At the PBE+D3(BJ) level, rhombohedral TiPbCl₆ (R3, #146) shows a stiffness matrix element C13 of 6.88 GPa, a stiffness matrix element C33 of 20.52 GPa, a stiffness matrix element C44 of 7.42 GPa and a Voigt-Reuss-Hill Poisson ratio ν_VRH of 0.321. At the DFT (r2SCAN) level, orthorhombic ordered Ge₀.₅Si₀.₅O₂ (Cmmm, #65) shows a calculated band gap of 4.06 eV. According to PET-OMAD-S (machine-learned potential), hexagonal PdLi (P6̄m2, #187) (under biaxial strain of +1.5% in the (101̄0) plane) has a mean atomic volume of 13.8 Å3/atom. As measured, unstrained PdLi (P-6m2) has a volume of 13.76 Å³/atom (diffraction). According to SevenNet-0+D3(BJ) (machine-learned potential), rhombohedral InAlGaScO₆ (R3, #146) (-0.75% strain applied along the [0001] axis) has a mean atomic volume of 10.7 Å3/atom. At the DFT-PBE level, orthorhombic ordered In₀.₅Al₀.₂₅Ga₀.₂₅P₀.₇₅As₀.₂₅ (Pmm2, #25) (external pressure of 2 GPa) shows a lowest zone-center optical phonon frequency (negative if imaginary) of 63.25 1/cm. According to DFT-PBEsol, rhombohedral HgGeO₃ (R32, #155) (external pressure of 6 GPa) has a calculated band gap of 0.00 eV. According to DFT (r2SCAN), rhombohedral ordered AlP₀.₆Sb₀.₄ (R3m, #160) has a volumetric mass density of 3.280 g/cm3, a mean nearest-neighbour (NN) spacing of 2.443 Å, an a of 4.064 Å, a cell length c of 50.05 Å and a ⟨d_NN⟩ (Al site, 4-fold coordination) of 2.497 Å. According to PET-OMat-S (machine-learned potential), cubic TiCo (Pm3̄m, #221) has a v_L (polycrystal) of 5.849 km s⁻¹, a S-wave velocity of the polycrystalline material of 3.046 km s⁻¹ and a Debye temperature from elastic constants of 428.8 K. In experiments on it, the Debye temperature is 400 K (from elastic constants, quoted from Siethoff). At the DFT (r2SCAN) level, rhombohedral ordered BeIr₂Ga₀.₅Al₀.₅ (R3̄m, #166) (under biaxial strain of -0.8% in the (0001) plane) shows a mean atomic volume of 12.2 Å3/atom. According to PET-MAD-S 1.6 (machine-learned potential), monoclinic La₄N₃F₃ (P2/m, #10) (under biaxial strain of -1.5% in the (001) plane) has an energy difference ΔE with respect to the unstrained lattice of 3.164 meV per atom and an average in-plane stress (tensile positive) of -1.938 GPa. At the HSE06@PBE level, monoclinic ordered ZnS₀.₆Te₀.₄ (C2, #5) (+3% strain applied along the [010] axis) shows a calculated minimum direct band gap of 2.445 eV. At the PBE+D3 level, orthorhombic ordered Sn₀.₅Si₀.₅O₂ (Cmmm, #65) (+3% (001) biaxial strain, out-of-plane dimension fixed) shows an energy difference ΔE with respect to the unstrained lattice of 24.04 meV per atom and an average in-plane stress (tensile positive) of 11.51 GPa. According to DFT-PBEsol, cubic PtScSb (F4̄3m, #216) (lattice fixed to that of ScNiSb) has a Voigt-Reuss-Hill Poisson ratio ν_VRH of 0.350, a v_L (polycrystal) of 5.455 km s⁻¹, a S-wave velocity of the polycrystalline material of 2.618 km s⁻¹ and a Debye temperature from elastic constants of 332.9 K. According to DFT-PBE, trigonal GaSbO₄ (gallium antimonate) (P3₁21, #152) (lattice fixed to that of GaAsO₄) has a mean nearest-neighbour (NN) spacing of 1.859 Å and a ⟨d_NN⟩ (Sb site, 4-fold coordination) of 1.901 Å. At the WC level, orthorhombic BiSbN₂Cl₂ (Cmmm, #65) (external pressure of 4.5 GPa) shows a density of electronic states g(E) within roughly 0.2 eV on either side of the Fermi level of 0.244 states/eV per atom. According to DFT-PBEsol, orthorhombic TaY₃O₇ (Cmcm, #63) has a distance from oxygen to the furthest atom in its first coordination sphere of 2.347 Å. According to optB88-vdW, orthorhombic HgPNI₂ (Amm2, #38) (external pressure of 2 GPa) has a hole effective mass m_h* harmonically averaged over directions of 0.906 m0. At the DFT (LDA) level, LiBS2 (P3m1) (-2% uniaxial strain along [0001]) shows an a of 3.297 Å, a cell length c of 6.004 Å, a volumetric mass density of 2.406 g/cm3, a mean nearest-neighbour (NN) spacing of 1.941 Å, a shortest center-to-vertex distance in the B coordination polyhedron of 1.752 Å and a distance from boron to the furthest atom in its first coordination sphere of 1.752 Å. According to CHGNet 0.3.0 (machine-learned potential), cubic NbBaO₃ (+0.75% strain applied along the [110] axis) has an energy difference ΔE with respect to the unstrained lattice of 0.330 meV per atom and a uniaxial stress σ (positive in tension) of 0.945 GPa. According to DFT (LDA), cubic CdCoFeCr (F4̄3m, #216) has a mean atomic volume of 13.0 Å3/atom. At the r²SCAN0 level, tavorite LiHFePO₅ (AFM, alternating (001) planes) shows a calculated minimum direct band gap of 5.084 eV and a max. atomic spin moment m_s of 4.366 μ_B. At the WC level, tetragonal ordered Na₀.₅K₀.₅Cl (P4/mmm, #123) shows a calculated minimum direct band gap of 4.821 eV. At the SevenNet-0 (machine-learned potential) level, orthorhombic ordered Rb₀.₅Li₀.₅TaO₃ (Amm2, #38) shows a mean atomic volume of 13.1 Å3/atom. According to PBE+D3(BJ), monoclinic BiGaTe₄ (P2/m, #10) has a volumetric mass density of 7.358 g/cm3, a mean nearest-neighbour (NN) spacing of 2.918 Å, an a of 6.997 Å, a b of 3.300 Å, a cell length c of 7.790 Å and a ∠(a, c) of the conventional cell of 98.03 deg.